As measured, unstrained NaAlH4 (I41/a) has a highest zone-centre phonon of 1762 cm⁻¹ (Raman). When sodium tetrahydroaluminate (NaAlH4) (Cmcm) (using the NaGaH4 cell parameters) is calculated with r2SCAN+D3(BJ) (remark: without LO-TO splitting), the ω_max(Γ) is 1887 1/cm.
We ran r2SCAN+D3(BJ) on C3IN (P2_1/m) (pressure: 1.5 GPa) (remark: without LO-TO splitting) and found that its ω_max(Γ) is 2293 1/cm.
When Ga2AsSb (Cm) (uniaxially strained by -1.5% along [100]) is calculated with DFT-PBEsol (remark: without LO-TO splitting), the ω_max(Γ) is 259 1/cm.
We ran DFT (LDA) on NiAlGe (F-43m) (remark: without LO-TO splitting) and found that its ω_max(Γ) is 291 1/cm.
We ran DFT-PBEsol on RbY2TlS4 (P-6m2) (remark: without LO-TO splitting) and found that its ω_max(Γ) is 306 1/cm.
We ran PET-MAD-S 1.6 (machine-learned potential) on LuInSe2 (R3m) (-0.5% biaxial strain in the (0001) plane) (remark: without LO-TO splitting) and found that its ω_max(Γ) is 166 1/cm.
In the lab, unstrained Sb2Te3 (R-3m) shows a highest zone-centre phonon of 166.4 cm⁻¹ (Raman). When Sb2Te3 (I41md) (on the lattice of In2Te3) is calculated with DFT-PBEsol (remark: without LO-TO splitting), the ω_max(Γ) is 145 1/cm.
We ran PET-OMat-S (machine-learned potential) on AgInSn2 (P4/mmm) (remark: without LO-TO splitting) and found that its ω_max(Γ) is 111 1/cm.
When IrPdCuGa (F-43m) (+2% biaxial (001) strain at constant perpendicular cell length) is calculated with DFT-r2SCAN (remark: without LO-TO splitting), the ω_max(Γ) is 194 1/cm.
When LaRuGeN (P4/nmm) is calculated with DFT-PBEsol (remark: without LO-TO splitting), the ω_max(Γ) is 642 1/cm.
We ran DFT-PBEsol on CsAgTe (P6_3/mmc) (remark: without LO-TO splitting) and found that its ω_max(Γ) is 139 1/cm.
When ZrV2N3 (R32) is calculated with DFT-PBEsol (remark: without LO-TO splitting), the ω_max(Γ) is 704 1/cm.